Computed values

Formula & Symmetry & System & Functional & Remark & Volume [Å³ per atom] & lab value \\
\hline
SrO & Pm-3m & at 10 GPa & rigid-ion Morse (force field) & - & 13.6 & SrO (Fm-3m) at ambient pressure: volume 17.18 Å³/atom (diffraction) \\
A15 V3Pd & Pm-3n & - & r²SCAN+D3(BJ)+SOC & - & 13.4 & volume 14.07 Å³/atom (diffraction) \\
4H-ZnS & P63mc & +0.5% biaxial strain in the (11-20) plane & HSE06 hybrid DFT & - & 20.1 & unstrained ZnS (4-layer polytype, P63mc): volume 19.81 Å³/atom (diffraction) \\
rhombohedral Cd$_{5}$Zn$_{2}$Se$_{3}$Te$_{4}$ & R3m, No. 160 & - & Stillinger-Weber (force field) & - & 29.6 & - \\
Ba2CoAu & R3m & - & r2SCAN meta-GGA & - & 37.4 & - \\
monoclinic C$_{10}$Br$_{8}$N$_{2}$ & P2$_{1}$/c, No. 14 & under 3 GPa pressure & rVV10 & - & 17.6 & - \\
monoclinic Ba$_{4}$RhP & C2/m, No. 12 & biaxial ε$_{∥}$ = +0.8%, (001) plane & r2SCAN meta-GGA & - & 48.8 & - \\
hexagonal Rn & P6$_{3}$/mmc, No. 194 & - & r²SCAN+D3(BJ) & - & 66.2 & - \\
monoclinic Ba$_{2}$InGaO$_{5}$ & Cm, No. 8 & biaxial ε$_{∥}$ = +0.5%, (001) plane & r2SCAN meta-GGA & - & 16.2 & - \\
ZnInGeAs3 & Cm & -3% biaxial strain in the (001) plane & MACE-MPA-0 (machine-learned potential) & - & 24.9 & - \\
rhombohedral Sc$_{2}$FeCo$_{3}$ & R$\bar{3}$m, No. 166 & - & r2SCAN meta-GGA & doubtful & 13.9 & - \\
NiAg3Al3 & R3m & - & GGA-PBEsol & - & 15.3 & - \\
tetragonal Hf$_{2}$RePt & P4/mmm, No. 123 & - & GGA-PBEsol & - & 17.4 & - \\
trigonal Mo$_{2}$CrRuN$_{4}$ & P$\bar{3}$m1, No. 164 & P$\bar{3}$m1 configuration, 18% heteroatomic pairs & r2SCAN meta-GGA & - & 9.5 & - \\
tetragonal Ca$_{2}$Ni$_{4}$AgAs$_{3}$ & P$\bar{4}$m2, No. 115 & - & HSE06 hybrid DFT & - & 16.5 & - \\
orthorhombic SrAuSn$_{2}$ & Cmcm, No. 63 & [100] axis strained uniaxially by -1% & SevenNet-0 (machine-learned potential) & - & 28.6 & - \\